Simulation summary

LDA predicts that Mn<sub>2</sub>GeS<sub>4</sub> (No. 121) has an atomic volume of 20 Å3/atom. Measurements on Mn2GeS4 (Pnma) find a volume of 20.55 Å³/atom (diffraction). PET-MAD-S 1.6 (machine-learned potential) predicts that RuRh3 (Pmmm) has an atomic volume of 14 Å3/atom. PBEsol+SOC predicts that TiIrCoAl (No. 216) (pressure: 16 GPa) (remark: doubtful: the average over energy may be far from the value at the Fermi level itself, and can even change the other way) has a D(E) averaged from about 0.2 eV below to about 0.2 eV above E<sub>F</sub> of 0.426 states/eV per atom. r²SCAN+D3(BJ) predicts that 1T-HfS2 (P-3m1) (at 2 GPa) has a unit cell dimension a of 3.591 Å, a c-axis length of 5.664 Å, a ρ of 6.368 g/cm³, a mean nearest-neighbor separation of 2.523 Å, a shortest S–neighbor distance in the first coordination shell of 2.523 Å and a longest S–X distance (X = first-shell neighbor) of 2.523 Å. When HfS2 (P-3m1) at ambient pressure is measured, a = 3.623 Å. When HfS2 (hexagonal, P-3m1) at ambient pressure is measured, the density is 6 g/cm³. rVV10 predicts that SbSeCl (No. 12) ((100) biaxial strain, ε = +1%) has an energy relative to the unstrained structure of 0.750 meV atom⁻¹ and an average of the two in-plane principal stresses (tension taken as positive) of 0.423 GPa. HSE06 predicts that Zr<sub>2</sub>VCr (No. 166) (fixed Zr<sub>2</sub>VMo cell) has a D(E) averaged from about 0.4 eV below to about 0.4 eV above E<sub>F</sub> of 0.633 states/eV per atom, a spin polarisation of the electronic states near the Fermi level of -34.89 % and a maximum site-projected spin moment of 3.505 μ_B. DD-RSH-CAM predicts that SrBiO<sub>3</sub> (No. 148) has a calculated band-gap energy of 1.8 eV. PET-MAD-S 1.6 (machine-learned potential) predicts that BaHfN<sub>2</sub> (No. 129) has a lowest Γ-point phonon frequency excluding acoustic modes (imaginary reported as negative) of 73.71 1/cm. HSE06 predicts that BaCaPt<sub>2</sub>N<sub>2</sub> (No. 115) (remark: doubtful: it includes the strain energy of another functional's geometry) has a ΔE<sub>f</sub> of -0.7 eV/atom. PET-OMAD-S (machine-learned potential) predicts that Ir<sub>2</sub>AgZn<sub>3</sub> (No. 65) has an atomic volume of 14 Å3/atom. HSE06 gives Cu<sub>2</sub>CdSiSe<sub>2</sub>Te<sub>2</sub> (No. 42) a calculated minimum vertical band gap of 1.194 eV and a hole effective mass m<sub>h</sub>* harmonically averaged over directions of 0.305 m0. GW (G₀W₀@r²SCAN) predicts that AgAlO2 (Pna21) has a calculated band-gap energy of 2.5 eV. Experimentally, it has a band gap of 2.95 eV (orthorhombic β).